According to PBE, Nb$_2$Zr$_4$CN$_5$ in Pm has a density of states within about 0.4 eV of the Fermi level of 0.339 states/eV per atom.

At the PBEsol level, Li3AsO4 in Pmn21 (+2.4% uniaxial strain along [001]) shows a lattice constant a of 6.249 Å, a lattice constant b of 5.373 Å, a lattice constant c of 5.089 Å, a density of 3.105 g/cm³, a mean distance to the nearest neighbour of 1.813 Å and a shortest distance from As to its first shell of neighbours of 1.724 Å. Experimentally, Li3AsO4 (Pmn21) has a = 6.276 Å (powder X-ray diffraction, on the paper's own axes). Experimentally, unstrained Li3AsO4 (orthorhombic, Pmn21) has a density of 3.07 g/cm³ (288 K).

According to PBE0@PBE, AlGa$_3$In$_2$P$_6$ in Cm (+3% [010] uniaxial strain) has a theoretical band gap of 2.44 eV.

At the PBE level, AlP in P6$_3$/mmc shows a formation energy of -0.36 eV per atom. Measurements on AlP (F-43m) find a formation enthalpy of -164.5 kJ/mol (298 K, relative to white phosphorus).

At the PBEsol level, ordered Sn$_{0.1}$Si$_{0.4}$Ge$_{0.5}$ in R3m (biaxially strained by -0.5% in the (10-10) plane) shows a density of states within about 0.2 eV of the Fermi level of 0.070 states/eV per atom, an energy relative to the unstrained cell of 0.610 meV/atom and a mean in-plane stress, positive in tension of -0.776 GPa.

According to LDA (VWN), ordered MgSe$_{0.5}$S$_{0.5}$ in P-4m2 has a theoretical smallest direct gap of 2.611 eV.

At the PBEsol level, a sheet of Ge2SSe (-1% biaxial strain in its plane) shows an electron affinity of 3.36 eV.

At the PBE level, NbScGe$_2$ in Pmn2$_1$ (biaxially strained by -0.75% in the (100) plane) shows a longest distance from Sc to its first shell of neighbours of 3.044 Å and a strain normal to the (100) plane of 0.653 %.

At the PBE level, ordered TiGa$_{0.5}$Al$_{0.5}$ in P4/mmm (+2.25% biaxial strain parallel to (001), zero out-of-plane strain) shows a density of states within about 0.2 eV of the Fermi level of 0.861 states/eV per atom, an energy relative to the unstrained cell of 11.27 meV/atom and a mean in-plane stress, positive in tension of 5.387 GPa.

At the PET-OMAD-S+D3(BJ) (machine-learned potential) level, ordered W$_{0.5}$Mo$_{0.5}$Se$_2$ in P-6m2 (biaxially strained by +2.4% in the (0001) plane) (remark: without LO-TO splitting) shows a highest zone-center phonon frequency of 347 cm⁻¹.

According to optB88-vdW, CuNi$_6$Co in P4/mmm (-1.6% [001] uniaxial strain) has a density of states within about 0.2 eV of the Fermi level of 1.178 states/eV per atom, a spin polarisation near the Fermi level of -70.90 % and a largest spin moment on one atom of 1.661 μB.

According to PBE+U, V$_2$Bi$_2$BaO$_9$ in Cmc2$_1$ has a net magnetic moment of 0.00 μB per atom.

At the r2SCAN level, Sn3Si3C2Ge4 in Pmm2 (-2% biaxial strain in the (100) plane) shows a lattice constant a of 3.863 Å, a lattice constant b of 3.800 Å, a lattice constant c of 16.02 Å, a density of 5.329 g/cm³, a mean distance to the nearest neighbour of 2.292 Å and a shortest distance from Ge to its first shell of neighbours of 2.349 Å.

According to PBE, RuCo3Si4 in R3 (-0.75% biaxial strain in the (0001) plane) has a lattice constant a of 6.334 Å, a lattice constant c of 7.918 Å, a density of 7.066 g/cm³, a mean distance to the nearest neighbour of 2.322 Å, a shortest distance from Ru to its first shell of neighbours of 2.381 Å and a longest distance from Ru to its first shell of neighbours of 2.804 Å.

According to PET-MAD-S 1.6 (machine-learned potential), alpha-Zr (biaxially strained by -1.2% in the (0001) plane) has a volume of 23.2 Å³ per atom. Measurements on unstrained Zr (P63/mmc) find a volume of 23.28 Å³/atom (diffraction).

According to LDA, ordered HgS$_{0.25}$Se$_{0.75}$ in Cm (fixed Cd$_4$SSe$_3$ cell) has a mean distance to the nearest neighbour of 2.546 Å and a mean distance from the Hg site to its 4 nearest neighbours of 2.572 Å.